1. CsVI3 (space group P63/mmc), no spin: HSE03 calculated band gap 0.00 eV
2. Mg2Hg6SeSTe6 (space group R3m): PET-OMat-S (machine-learned potential) shear modulus (Hill average) 13.05 GPa, Young's modulus (Hill average) 34.73 GPa, elastic constant C11 55.15 GPa, elastic constant C12 24.33 GPa, elastic constant C13 21.38 GPa, elastic constant C33 63.72 GPa
3. HgBi<sub>2</sub> (space group P6/mmm, No. 191): PBE elastic Debye temperature 114.7 K
4. zirconium germanate (space group P-4m2, No. 115): PBE calculated band gap 0.98 eV
5. 21R-silicon carbide, -2% [1-100] uniaxial strain: EDIP (force field) volume 10.3 Å³/atom; vs experimental value: unstrained SiC (P3m1): volume 10.34 Å³/atom (diffraction)
6. Ge<sub>2</sub>SSe (space group R-3m, No. 166): PBEsol lowest optical phonon at the zone centre (negative if imaginary) -80.83 cm⁻¹
7. h-BN-type magnesium oxide: PBE lowest optical phonon at the zone centre (negative if imaginary) 287.5 cm⁻¹, mean electronic relative permittivity 2.977, long-wavelength refractive index (mean over directions) 1.725, birefringence (extraordinary less ordinary index) 0.006; vs experimental value: MgO (Fm-3m): refractive index 1.74 (at 589 nm); MgO (rocksalt, Fm-3m): electronic permittivity 2.95 (single crystal, 295 K, infrared reflectance)
8. CoAg<sub>2</sub>Al<sub>3</sub> (space group P3m1, No. 156), -1% [1-100] uniaxial strain: MACE-MPA-0 (machine-learned potential) volume 15.2 Å³/atom
9. Zn<sub>3</sub>Bi<sub>2</sub>S<sub>2</sub>Cl<sub>8</sub> (space group C2/m, No. 12), (001)-plane biaxial strain: -1.5%, cell clamped out of plane: PBE+D3(BJ) energy relative to the unstrained cell 4.233 meV/atom, mean in-plane stress, positive in tension -1.452 GPa
10. TiTa (space group Cmmm): PBEsol volume 17.0 Å³/atom
11. 1T-platinum ditelluride: PBE+D3(BJ) density of states within about 0.2 eV of the Fermi level 0.439 states/eV per atom, shear modulus (Hill average) 42.59 GPa, Young's modulus (Hill average) 106.8 GPa, elastic constant C11 165.8 GPa, elastic constant C12 53.43 GPa, elastic constant C13 45.89 GPa
12. cubic barium fluoride (space group Fm-3m, No. 225), uniaxial [111] strain of +1.6%, laterally clamped: PBEsol0 calculated band gap 9.20 eV; vs experimental value: unstrained BaF2 (Fm-3m): band gap 10.5 eV